Experimentally, BiMnO3 (monoclinic distorted perovskite, C2/c) has a band gap of 0.9 eV (powder, soft X-ray emission and absorption). Within HSE06, BiMnO3 (space group P63cm) is found to have a calculated band gap of 1.67 eV.
Within r2SCAN, full-Heusler GaTaFe₂ is found to have an atomic volume of 13.3 A^3/atom.
In₃B₄ (space group R3̄m) was studied in r2SCAN, where its ΔE_f equals 0.24 eV per atom.
Within r2SCAN+rVV10, SnZnN₂ (space group Pmc2₁) is found to have a calculated band gap of 0.46 eV.
Within r2SCAN, Al(AsF6)F2 (space group P-1) is found to have a magnetization M of 0.00 Bohr magnetons per atom.
Within r2SCAN+U, CuNa₂O₂ (space group Cmc2₁) is found to have a compression modulus of 75 GPa.
Within r2SCAN, AlZn₂Ni (space group P6₃/mmc) is found to have a density of 6.61 g cm⁻³, a cohesion energy of 3.07 eV per atom and a density of states at the Fermi energy of 0.23 per eV per atom.
Within r2SCAN, ZnAgCoMoVSi (space group P1̄) is found to have a ΔE_f of -0.24 eV per atom.
Mn₃La₅N₈ (space group P4/mmm) was studied in r2SCAN, where its maximum atomic magnetic moment μ_max equals 3.18 μ_B, its J_s equals 0.00 T, its abs((N_↑ − N_↓)/(N_↑ + N_↓)) at E_F equals 0.00 % and its FM stabilisation energy against the most favourable competing order equals -19 meV per magnetic atom.
MnTa (space group R3̄m) was studied in r2SCAN, where its density equals 12.96 g cm⁻³, its signed distance to the hull of all other phases (positive above) equals 56 meV per atom, its cohesion energy equals 5.67 eV per atom and its density of states at the Fermi energy equals 0.83 per eV per atom.
Within r2SCAN, Cu₄Si₃ (space group I4/mmm) is found to have a density of 6.34 g cm⁻³, a signed distance to the hull of all other phases (positive above) of 188 meV per atom, a cohesion energy of 4.10 eV per atom and a density of states at the Fermi energy of 0.30 per eV per atom.
Within r2SCAN+rVV10, Fe₂SBr₂ (space group Pnma) is found to have a calculated direct gap E_g^dir of 0.31 eV.